* (11-20)-oriented Ge3Sn surface in R3m, No. 160, H-terminated 6.3 Å slab: LDA electron affinity 3.62 eV
* (100)-oriented Ag3CsSe2 surface in C2/m, No. 12, thickness t = 7.6 Å: LDA electron affinity 3.61 eV
* HfSn2S2Se4, neutral Se vacancy (next to 2 Hf and 1 Sn) in a sheet, 27-atom cell: r2SCAN electron affinity 5.33 eV
* (11-20)-oriented As2CdNa4 surface in R-3m, No. 166, thickness t = 5.1 Å: PBEsol electron affinity 2.53 eV
* PdPt3Se8 in R-3m, No. 166, ultrathin sheet, 2-layer-thick film: r2SCAN+D3(BJ)-ATM electron affinity 5.05 eV
* (010)-oriented FSeTl3 surface in P21/m, No. 11, thickness t = 4.2 Å: BEEF-vdW electron affinity 2.56 eV
* (111)-oriented Br6K2V surface in Fm-3m, No. 225, thickness t = 17.6 Å: HSE06 (remark: doubtful) electron affinity 5.19 eV
* (001)-oriented AsIrTe surface in P213, No. 198, thickness t = 6.2 Å: r2SCAN+rVV10 electron affinity 4.55 eV
* (110)-oriented F6K2Ni surface in Fm-3m, No. 225, thickness t = 11.4 Å: r2SCAN+rVV10 electron affinity 6.38 eV
* (100)-oriented As4Cd2SiSn surface in I-4, No. 82, thickness t = 12.0 Å: HSE06 electron affinity 3.77 eV
* (100)-oriented AsGa4InSb4 surface in Imm2, No. 44, thickness t = 4.3 Å: PBEsol electron affinity 3.84 eV
* SnSe in I4/m, (100) surface, 11.4 Å film: PBEsol electron affinity 4.01 eV [expt.: SnSe (orthorhombic (GeS-type, Pnma)): electron affinity = 4.03 eV ((100) face, photoemission plus optical absorption)]
* (11-20)-oriented AcNaPo2 surface in R-3m, No. 166, thickness t = 9.6 Å: r2SCAN electron affinity 2.67 eV
* InS2Sc, thin film exposing the (11-20) face, about 7 Å thick, orientation given in the ordered crystal's axes, with selenium in place of the outermost sulfur: PBEsol electron affinity 3.75 eV
* HfSn2Se6 in P-31m, sheet, 1 layer: LDA electron affinity 5.98 eV
* YAlCO in R-3m, (11-20) surface, 8.6 Å film: N12 electron affinity 2.24 eV
* (100)-oriented As3In5PSb surface in Imm2, No. 44, thickness t = 8.7 Å: r2SCAN electron affinity 3.95 eV
* (100)-oriented CdNa2Se4Si surface in I-4, No. 82, thickness t = 6.7 Å: HSE06 electron affinity 3.20 eV
* Br6CoMg2 in P-31m, No. 162, ultrathin sheet, 2-layer-thick film: r2SCAN+rVV10 electron affinity 5.29 eV
* (11-20)-oriented CoCuS2 surface in R-3m, No. 166, thickness t = 11.6 Å: r2SCAN+rVV10 electron affinity 5.29 eV
* (10-10)-oriented HgS2Sn surface in P-3m1, No. 164, thickness t = 12.6 Å: AM05 electron affinity 4.89 eV
* (001)-oriented CaMgS2 surface in Cmcm, No. 63, thickness t = 10.9 Å: HSE06 electron affinity 1.66 eV
* (11-20)-oriented Al2As2InN surface in P3m1, No. 156, thickness t = 5.8 Å: r2SCAN electron affinity 4.36 eV
* (100)-oriented Al2BaS4 surface in P4/nbm, No. 125, thickness t = 11.5 Å: HSE06 electron affinity 2.39 eV